Computed values

formula  space group  system  experiment  theory  remark  result
TiV3Te8  R-3m  spins parallel  -  r2SCAN+D3(BJ)  -  atomic volume 26.7 A^3/atom
Pd4Ag2MgZn  P4/mmm  -  -  PET-MAD-S 1.6 (machine-learned potential)  -  enthalpy of formation -0.41 eV/atom
TaTi3P2  I4mm, tetragonal  -  -  r2SCAN+SOC  -  atomic volume 14.7 A^3/atom
V7Mo2  C2/m, monoclinic  under 4 GPa  -  r²SCAN  -  distance from V to its farthest first-shell neighbor 3.032 Å; dilatation ΔV/V -1.817 %
Pt5Cd  Cmmm, orthorhombic  -  -  HSE06  doubtful: it includes the strain energy of another functional's geometry  enthalpy of formation -0.21 eV/atom
BaNiPdP4  I-4m2, tetragonal  uniaxial strain ε = -1% along [100]  -  r²SCAN  -  density of electronic states g(E) within roughly 0.2 eV on either side of the Fermi level 0.339 states/eV per atom; energy relative to the unstrained structure -0.212 meV/atom; tension-positive uniaxial stress 0.143 GPa
Ti2FePd9  P4/mmm, tetragonal  -  -  HSE06  -  atomic volume 14.6 A^3/atom
Cu7Sn3  C2/m, monoclinic  uniaxial strain ε = +3% along [001]  -  PBEsol  doubtful: the k-mesh, or the interpolation on it, may be too coarse  energy relative to the unstrained structure 0.607 meV/atom; tension-positive uniaxial stress 0.195 GPa
Sr4Ca2SnGeSe8  C2/m, monoclinic  -  -  PBEsol  doubtful  average electron effective mass 0.28 m_e
RuSb  Pnma  +2.4% biaxial strain in the (010) plane  unstrained RuSb (Pnma): volume = 18.15 Å³/atom (diffraction)  r²SCAN  -  atomic volume 18.6 A^3/atom
LiCuAg2Cl4  Pmm2, orthorhombic  -  -  GFN1-xTB (tight binding)  -  atomic volume 22.9 A^3/atom
La2Zn2Cu  C2/m, monoclinic  -  -  LDA  -  atomic volume 21.8 A^3/atom